DFT results

We ran HSE06+D3 on an ultrathin sheet of Pt2Se8SnTi (space group Cm, #8) (2 monolayers) and found that its theoretical E_g^dir is 1.325 eV.
We ran DFT-HSE06 on a (100)-oriented surface of AlGaIn3Sb5 (space group Imm2, #44) (9.0-Å-thick slab) and found that its theoretical E_g^dir is 1.137 eV.
As measured, bulk BaCrO4 (Pnma) has a band gap of 2.6 eV. We ran optB88-vdW on a (001)-oriented surface of BaCrO4 (space group Cmcm, #63) (15.9-Å-thick slab) and found that its theoretical E_g^dir is 2.590 eV.
When a (100)-oriented surface of AsCdK (space group P4/nmm, #129) (11.3-Å-thick slab) is calculated with DFT-PBEsol, the theoretical E_g^dir is 0.186 eV.
When Ag2BaTe2 (space group Pnma, #62) is calculated with HISS, the theoretical E_g^dir is 1.856 eV.
When the (11-20) surface of Ga4N3P (space group R3m) (8.3 Å film) is calculated with r2SCAN+SOC, the theoretical E_g^dir is 0.756 eV.
When the (010) surface of BaAgSbSe3 (space group P21/m) (4.2 Å film) is calculated with DFT-HSE06, the theoretical E_g^dir is 2.351 eV.
We ran DFT-HSE06 on a (110)-oriented surface of AgO8P3 (space group C2/m, #12) (4.1-Å-thick slab) and found that its theoretical E_g^dir is 5.149 eV.
When a (11-20)-oriented surface of Hg2S3TeZn2 (space group P3m1, #156) (8.1-Å-thick slab) is calculated with DFT-PBEsol, the theoretical E_g^dir is 1.099 eV.
In the lab, bulk BaCuSF (P4/nmm) shows an optical gap of 3.2 eV (at about 300 K). When the (100) surface of BaCuSF (space group P4/nmm) (12.1 Å film) is calculated with DFT-PBEsol, the theoretical E_g^dir is 1.828 eV.
We ran HSE03 on an ultrathin sheet of BiSbTe3 (space group R3m, #160) (3 monolayers) and found that its theoretical E_g^dir is 0.626 eV.
We ran DFT-HSE06 on GeO (space group Imm2, #44) and found that its theoretical E_g^dir is 3.331 eV and its directionally averaged hole effective mass (harmonic mean) is 1.337 m₀.
When a (11-20)-oriented surface of Ga4HgP4Se (space group R3m, #160) (7.8-Å-thick slab) is calculated with DFT-HSE06, the theoretical E_g^dir is 2.335 eV.
When Cd5S2Te3 (space group Imm2, #44) is calculated with DFT-HSE06, the theoretical E_g^dir is 1.172 eV.
We ran DFT-r2SCAN on the (001) surface of scheelite-type CsTcO4 (space group I41/a) (7.0 Å film) and found that its theoretical E_g^dir is 4.065 eV.
We ran DFT-HSE06 on F6MgPd (space group R-3, #148) and found that its theoretical E_g^dir is 4.172 eV.
When a (11-20)-oriented surface of CdHgSSe (space group P3m1, #156) (8.5-Å-thick slab) is calculated with DFT-HSE06, the theoretical E_g^dir is 2.071 eV.
We ran DFT-HSE06 on a (001)-oriented surface of BiFO3S (space group P21/m, #11) (12.9-Å-thick slab) and found that its theoretical E_g^dir is 3.971 eV.
We ran DFT-HSE06 on a (001)-cut slab of F6GaNb (ca. 13 Å thick, in the ordered crystal's own setting, outermost F sites occupied by Cl) and found that its theoretical E_g^dir is 3.755 eV.
We ran GW (G0W0@r2SCAN) on a (001)-oriented surface of BiLi9Sb2 (space group Immm, #71) (13.9-Å-thick slab) and found that its theoretical E_g^dir is 1.725 eV.
We ran HISS on Al3In2N5 (space group C2, #5) and found that its theoretical E_g^dir is 3.829 eV.
When Be2CaP2 (space group P-3m1, #164) is calculated with DFT-HSE06, the theoretical E_g^dir is 2.156 eV.
We ran DFT-r2SCAN on Mg2ZrO4 (space group C2/m) and found that its theoretical E_g^dir is 4.479 eV.
When a (001)-oriented surface of Ca2O5W (space group C2, #5) (21.5-Å-thick slab) is calculated with DFT-PBEsol, the theoretical E_g^dir is 3.539 eV.
We ran r2SCAN+D3(BJ)-ATM+SOC on a (010)-oriented surface of Lu2S2Te (space group Immm, #71) (7.8-Å-thick slab) and found that its theoretical E_g^dir is 2.303 eV.
When a (010)-oriented surface of AsGa3In2P4 (space group Cm, #8) (4.0-Å-thick slab) is calculated with DFT-HSE06, the theoretical E_g^dir is 2.615 eV.
In the lab, bulk BCa2ClN2 (Pnma) shows a band gap of 3.99 eV (powder, diffuse reflectance). We ran DFT-HSE06 on a (001)-oriented surface of BCa2ClN2 (space group Pnma, #62) (13.4-Å-thick slab) and found that its theoretical E_g^dir is 0.659 eV.
When a (001)-oriented surface of LiO6ScSi2 pyroxene (space group C2/c, #15) (7.5-Å-thick slab) is calculated with DFT-r2SCAN, the theoretical E_g^dir is 2.738 eV.
When a (10-10)-oriented surface of Cd2Pb4Se5Te (space group P-3m1, #164) (3.7-Å-thick slab) is calculated with optB88-vdW, the theoretical E_g^dir is 0.919 eV.
We ran DFT-HSE06 on the (010) surface of Sr2SnO2S2 (space group C2/m) (3.8 Å film) and found that its theoretical E_g^dir is 4.237 eV.
We ran EV93 on LiVF6 (space group C2/m) and found that its theoretical E_g^dir is 3.247 eV.
We ran HSE06+D3 on an ultrathin sheet of CaHI (space group P4/nmm, #129) (3 monolayers) (remark: doubtful: the cell may not be fully relaxed) and found that its theoretical E_g^dir is 4.735 eV.